Computed values

* TaNiSi (F-43m): HSE12s calculated energy band gap 0.00 eV
* orthorhombic perovskite BaTiO3, strained +4.5% in shear between [010] and [001]: optPBE-vdW calculated energy band gap 1.92 eV [measured: unstrained BaTiO3 (tetragonal, P4mm): band gap 3.2 eV]
* VCr3Se3S3 (P1): GW (G0W0 from r²SCAN) (remark: not the ground state) calculated energy band gap 0.86 eV
* Bi2GeTe4 (C2/m): TASK calculated energy band gap 0.32 eV [measured: Bi2GeTe4 (alloy, R-3m): band gap 0.18 eV (10 K, photon-energy-dependent ARPES)]